Computed values

MnPt<sub>7</sub>Si<sub>2</sub> [I4/mmm], uniaxial [001] strain of -2%
functional: DFT-PBEsol
unit-cell edge length a: 3.958 Å
cell parameter along the c axis: 19.07 Å
ρ<sub>calc</sub>: 16.42 g/cc
average nearest-neighbor distance ⟨d<sub>NN</sub>⟩: 2.494 Å
shortest Mn nearest-neighbour distance: 2.762 Å
distance from Mn to its farthest first-shell neighbor: 2.799 Å

B-Ta<sub>2</sub>O<sub>5</sub>, uniaxial [100] strain of -3%
functional: DFT-r2SCAN
average electron effective mass: 1.41 m₀

InGa<sub>3</sub>PSb<sub>3</sub> [Amm2], biaxial ε<sub>∥</sub> = +3%, (100) plane
functional: PET-MAD-S 1.6 (machine-learned potential)
volume per atom: 29 Å³ per atom

Lu3RuGa2Zn3 [P-62m]
functional: DFT-r2SCAN
volume per atom: 19 Å³ per atom

B2 Mn2 Y1 [I4/mmm]
functional: DFT-PBEsol
volume per atom: 12 Å³ per atom

antiperovskite Ti<sub>3</sub>InN, biaxial ε<sub>∥</sub> = +2%, (001) plane
functional: SOGGA
volume per atom: 14 Å³ per atom

Ca2BiNbO6 [C2/m]
functional: DFT-HSE06
volume per atom: 14 Å³ per atom

C<sub>7</sub>H<sub>4</sub>BrNO [P2<sub>1</sub>]
functional: PET-MAD-S 1.6+D3(BJ) (machine-learned potential)
volume per atom: 12 Å³ per atom
experimental value: volume = 11.71 Å³/atom (100 K, diffraction)

Mg2Pb2S2TeSe [Pm]
functional: DFT-r2SCAN
volume per atom: 32 Å³ per atom

TlSe-type In<sub>0.5</sub>Ga<sub>0.5</sub>Se, uniaxial [110] strain of +0.8%
functional: DFT-HSE06
calculated minimum direct band gap: 0.344 eV
E<sub>strained</sub> − E<sub>unstrained</sub>: 0.166 meV atom⁻¹
uniaxial stress σ (positive in tension): 0.254 GPa

RbZnInCl6 [P312]
functional: DFT-r2SCAN
remark: without LO-TO splitting
highest-frequency Γ mode without LO–TO splitting: 280 cm^-1

HfTi<sub>2</sub>Zn<sub>2</sub>Al<sub>2</sub> [P2/m]
functional: SevenNet-0 (machine-learned potential)
volume per atom: 17 Å³ per atom

Sr<sub>2</sub>AuZn [P2<sub>1</sub>/m]
functional: PET-MAD-S 1.6 (machine-learned potential)
volume per atom: 30 Å³ per atom

Ga<sub>2</sub>Al<sub>2</sub>N<sub>3</sub>Sb [Cm]
functional: DFT-PBEsol
formation energy: -0.4 eV/atom

CaCoNiSi2 [I-4m2]
functional: DFT-PBEsol
formation energy: -0.7 eV/atom

YPd [Cmcm]
functional: sX-LDA
D(E) averaged from about 0.2 eV below to about 0.2 eV above E<sub>F</sub>: 0.634 states/eV per atom
mean carrier speed at the Fermi energy: 5.205 10⁵ m/s

TaFeNi<sub>2</sub> [P4/mmm]
functional: DFT-PBEsol
remark: without LO-TO splitting
highest-frequency Γ mode without LO–TO splitting: 265 cm^-1

KAu2P [I-42d], -1.5% biaxial strain in the (001) plane
functional: DFT-HSE06
remark: doubtful
calculated minimum direct band gap: 1.268 eV
hole conductivity effective mass (directional harmonic mean): 0.272 m₀
E<sub>strained</sub> − E<sub>unstrained</sub>: 0.987 meV atom⁻¹
direction-averaged in-plane stress σ<sub>ip</sub> (positive for tension): -0.328 GPa

Ba3ZnSe4 [R-3c], +1.6% uniaxial strain along [0001]
functional: evGW@r²SCAN
calculated band gap: 3.1 eV

MgCo2AsP [Cm]
functional: PBEsol+DMFT
highest long-lived on-site d-electron moment in the paramagnetic (PM) phase: 0.150 μB
largest instantaneous d-electron local moment: 1.350 μB
QP mass enhancement: 1.318

FeIr<sub>8</sub> [I4/mmm], +3% equibiaxial strain in (001), other strain components zero
functional: DFT-r2SCAN
spin polarization ratio near the Fermi energy: 15.60 %
largest local magnetic moment (spin contribution): 3.277 μB
direction-averaged in-plane stress σ<sub>ip</sub> (positive for tension): 19.83 GPa

ScPtCoCu [Pmmm]
functional: PET-OMat-S (machine-learned potential)
G<sub>H</sub>: 67.21 GPa
VRH-averaged elastic modulus E: 174.8 GPa
VRH Poisson's ratio: 0.300
polycrystalline longitudinal elastic wave velocity v<sub>l</sub>: 4.719 km s⁻¹
polycrystalline shear wave velocity: 2.521 km s⁻¹
Debye characteristic temperature from elastic data: 345.9 K

NiC2O4 [P21/c]
functional: DFT-HSE06
remark: doubtful: the result may have an error that comes from the set-up or the analysis
E<sub>onset</sub> (α = 10 μm⁻¹): 5.033 eV
optical reflectance for 589 nm light: 9.154 %
real part of the complex refractive index at 589 nm: 1.868
real part of the complex refractive index at 193 nm: 2.089
optical constant k at λ = 193 nm: 0.491

PbTi2SnO6 [Amm2], -1% uniaxial strain along [100]
functional: DFT-r2SCAN
remark: doubtful
average electron effective mass: 1.29 m₀

ScGaH<sub>4</sub>F<sub>2</sub> [I4/mmm]
functional: DFT-PBEsol
volume per atom: 13 Å³ per atom

Ga<sub>2</sub>AlPS<sub>3</sub> [Cm]
functional: MACE-MPA-0 (machine-learned potential)
G<sub>H</sub>: 26.11 GPa
VRH-averaged elastic modulus E: 66.87 GPa
VRH Poisson's ratio: 0.280
polycrystalline longitudinal elastic wave velocity v<sub>l</sub>: 5.218 km s⁻¹
polycrystalline shear wave velocity: 2.883 km s⁻¹
Debye characteristic temperature from elastic data: 340.4 K

Pt2Ni [P-3m1]
functional: vdW-DF2
net magnetic moment μ: 0.5 μB per atom

Ni3AgIn4 [Im-3m]
functional: DFT-PBEsol
volume per atom: 16 Å³ per atom

Ni<sub>7</sub>Cu<sub>3</sub> [C2/m]
functional: DFT-PBEsol
net magnetic moment μ: 0.3 μB per atom
experimental value: Cu0.3Ni0.7 (alloy): saturation moment per atom = 0.17 μB (150 K, 23.4 nm thick film, at 4.5 kOe, polarized neutron reflectometry)

BaMnNiP<sub>2</sub> [I-4m2]
functional: DFT-r2SCAN
D(E) averaged from about 0.2 eV below to about 0.2 eV above E<sub>F</sub>: 0.404 states/eV per atom

GeS<sub>2</sub> [P2<sub>1</sub>/c]
functional: r²SCANh
calculated minimum direct band gap: 3.732 eV

Sn4Ge2Se3Te3 [P2/m], -0.5% biaxial strain in the (001) plane
functional: DFT-PBEsol
volume per atom: 27 Å³ per atom